First-principles data

| crystal | space group | system | theory | remark | result | experimental value |
|---|---|---|---|---|---|---|
| TaNb3Ir2Al6 | P3m1 | - | r²SCAN | - | density 9.048 g/cm^3; mean nearest-neighbour distance 2.618 angstrom; lattice parameter along the a axis 5.162 angstrom; c 8.000 angstrom; mean bond length at the Ta site for 16-fold coordination 3.008 angstrom; mean bond length at the Nb site for 16-fold coordination 3.008 angstrom | - |
| Mg3Ag4Al | No. 166 | substitutional cadmium on the aluminum site, site fraction 1/4 | r²SCAN | - | density of states within about 0.4 eV of the Fermi energy 0.259 states/eV per atom | - |
| Hf3ZnO(1 1 0) surface | No. 63 | thickness t = 6.4 Å | GGA-PBEsol | - | electron work function 3.62 eV | - |
| ordered In0.6Ga0.4Te(1 0 0) surface | No. 139 | thickness t = 8.6 Å | LDA | - | calculated VBM–CBM gap 0.00 eV | - |
| TaNb3Co8Ga4 | No. 221 | - | GGA-PBEsol | - | volume per atom 12.7 Å^3/atom | - |
| Ga2AlAsSb2 | No. 6 | substitutional tin on the gallium site (site 3 of 4), site fraction 1/8 | LDA | doubtful: it includes the strain energy of another functional's geometry | energy of substitution 0.82 eV | - |
| TaCrGaC | No. 187 | - | GAM | - | density of states within about 0.4 eV of the Fermi energy 0.493 states/eV per atom; spin polarisation of the electronic states near the Fermi level 24.27 %; largest on-site spin moment 1.938 μ_B | - |
| HfZrSSe3 | No. 164 | neutral zirconium-on-hafnium antisite, 48 atoms per supercell, pure elements as reference | r²SCAN+D3(BJ) | - | E_form -0.04 eV | - |
| bcc Ta | - | substitutional nickel impurity, site fraction 1/32 | optB88-vdW | doubtful: it includes the strain energy of another functional's geometry | energy of substitution 0.06 eV | - |
| Nb3V | No. 225 | - | r²SCAN | - | lattice parameter along the a axis 6.463 angstrom; density 8.112 g/cm^3; mean nearest-neighbour distance 2.798 angstrom; minimum interatomic distance 2.798 angstrom | - |
| Nb3GaC2 | P63/mmc | Sc substituting for Nb (3-fold site), 1 in 24 | GGA-PBEsol | - | density of states within about 0.4 eV of the Fermi energy 0.327 states/eV per atom | - |
| PbFCl-type YOCl | - | - | GGA-PBEsol | - | volume per atom 16.3 Å^3/atom | volume = 16.75 Å³/atom (diffraction) |